Computed values

formula & space group & system & functional & remark & result & measured \\
\hline
Li$_{2}$IrO$_{3}$ & C2/m & uniaxial [001] strain of +2% & vdW-DF-cx & - & largest single-site spin moment (m$_{max}$) 0.548 μB; strain energy 0.762 meV/atom; axial stress under uniaxial loading (tensile positive) 0.986 GPa & Li2IrO3 (Fddd): ordered moment = 0.47 μB (for Ir, for a moment that rotates on an ellipse, at 5.6 K, by neutron diffraction, on a powder) \\
SrMnSi$_{2}$O$_{7}$ & Cmcm & - & r2SCAN & - & largest single-site spin moment (m$_{max}$) 2.550 μB & - \\
RuV$_{3}$O$_{9}$ & C2/c & - & PBE+U & - & largest single-site spin moment (m$_{max}$) 0.780 μB & - \\
KMnGaF$_{6}$ & Imma & - & r2SCAN & - & largest single-site spin moment (m$_{max}$) 4.620 μB & - \\
CdMn$_{3}$Te$_{4}$ & P$\bar{3}$m1 & - & LDA+SOC & - & largest single-site spin moment (m$_{max}$) 4.022 μB & - \\
AgMn$_{4}$O$_{8}$ & R$\bar{3}$m & uniaxial [11$\bar{2}$0] strain of +1.6% & PBEsol & - & largest single-site spin moment (m$_{max}$) 2.622 μB; strain energy 2.045 meV/atom; axial stress under uniaxial loading (tensile positive) 3.592 GPa & - \\
Rb$_{2}$Mn$_{6}$O$_{7}$ & P4$_{2}$/mnm & - & PBE+U & - & largest single-site spin moment (m$_{max}$) 4.570 μB & - \\
Bi2FeAlO6 & R3 & - & PBEsol & not the ground state & largest single-site spin moment (m$_{max}$) 3.921 μB & - \\